Calculations on Ge2 N4 Si1 (P2_1/m, #11) (+1% equibiaxial strain in (001)) with MACE-MPA-0 (machine-learned potential) yield a total energy per atom referenced to zero strain of 2.522 meV/atom and a direction-averaged in-plane stress σ_ip (positive for tension) of 3.335 GPa.

With SevenNet-l3i5 (machine-learned potential), we obtain for Cs2PbZnBr6 (Pmm2) a formation energy of -1.35 eV per atom.

Calculations on Ge4 Ir3 La2 Mn3 (P2/m, #10) (+1.5% equibiaxial strain in (001)) with PBEsol (remark: doubtful) yield a total energy per atom referenced to zero strain of 6.012 meV/atom.

With r2SCAN+rVV10, we obtain for Bi1 C2 Ta1 (R3m, #160) a theoretical energy band gap of 1.03 eV.

With revPBE, we obtain for Ni1 Pt1 (P3m1, #156) (FM state) a magnetic moment of 0.50 μB/atom. Experiment gives Ni0.5Pt0.5 (alloy, Fm-3m) a saturation moment per atom of 0.22 μB (average moment per atom).

Calculations on Au1 In1 Se1 (P4/mmm, #123) with SevenNet-l3i5 (machine-learned potential) yield a c11 of 78.33 GPa, a c12 of 58.30 GPa, a c13 of 6.27 GPa, a c33 of 58.10 GPa and a c44 of -3.62 GPa.

With PBE+SOC, we obtain for As4 In5 N1 (Cm, #8) (remark: doubtful: it includes the strain energy of another functional's geometry) a formation energy of -0.14 eV per atom.

Calculations on ordered Cd0.2Hg0.8Se (I-4m2, #119) with PBEsol yield a mean atomic volume of 29.5 Å³/atom.